Calculated properties

| Crystal | Space group | Theory | Remark | V/N [Å^3/atom] | expt. |
|---|---|---|---|---|---|
| SrHfZn<sub>4</sub>Sb<sub>4</sub> | P2/m | PBEsol | - | 23 | - |
| simple cubic Si | - | PET-OMat-S (machine-learned potential) | - | 16 | Si (Fd-3m): volume 20.02 Å³/atom (diffraction) |
| rock-salt SnTe | Fm-3m | PBE | - | 33 | volume 31.11 Å³/atom (diffraction) |
| ZnGeN<sub>2</sub> | P2<sub>1</sub>/c | PBEsol | - | 12 | ZnGeN2 (Pna21): volume 11.40 Å³/atom (diffraction) |
| Al4Sb3As | P-43m | PBE | - | 28 | - |
| CoPdAs | Pnma | PET-OMat-S (machine-learned potential) | - | 14 | - |
| Fe<sub>3</sub>Ni<sub>2</sub> | R-3m | WC | - | 11 | - |
| Cd2HgF6 | Immm | PET-MAD-S 1.6 (machine-learned potential) | - | 13 | - |
| ordered GaSb<sub>0.5</sub>P<sub>0.5</sub> | P-4m2 | PBEsol | - | 24 | - |
| CsBiRe<sub>2</sub>O<sub>8</sub> | P-3m1 | PET-MAD-S 1.6 (machine-learned potential) | - | 23 | - |
| HgAg<sub>3</sub> | Pm-3m | SevenNet-0 (machine-learned potential) | - | 19 | - |
| PtNiSi | F-43m | PBE | - | 14 | - |
| C11b WSi<sub>2</sub> | - | CHGNet 0.3.0 (machine-learned potential) | - | 14 | volume 13.48 Å³/atom (diffraction) |
| BaPbN<sub>2</sub>C<sub>2</sub>S<sub>2</sub>Cl<sub>2</sub> | Pm | LDA | - | 20 | - |
| Ag3TeS3Cl | R3m | PBE+D3(BJ) | - | 24 | - |
| MnCoNi<sub>2</sub> | Pmmm | MEAM (force field) | not the ground state | 11 | - |
| ordered CdSe<sub>0.5</sub>Te<sub>0.5</sub> | R3m | bond-order (force field) | - | 31 | - |
| ordered Si<sub>1.5</sub>Ge<sub>0.5</sub>C | C2 | PET-OMat-S (machine-learned potential) | - | 14 | - |
| W<sub>2</sub>MoSi<sub>4</sub>Ge<sub>2</sub> | C2 | PW91 | - | 14 | - |
| MgCdZnO<sub>3</sub> | C2/m | MACE-MPA-0 (machine-learned potential) | - | 11 | - |
| zinc-blende AlP | - | GFN1-xTB (tight binding) | - | 21 | - |
| TaNbW<sub>2</sub>CN<sub>3</sub> | P4mm | PET-OMAD-S (machine-learned potential) | - | 10 | - |
| NbMoCN | P3m1 | SevenNet-0 (machine-learned potential) | - | 11 | - |
| ordered Si<sub>0.625</sub>Ge<sub>0.375</sub> | P-43m | PBEsol | - | 21 | - |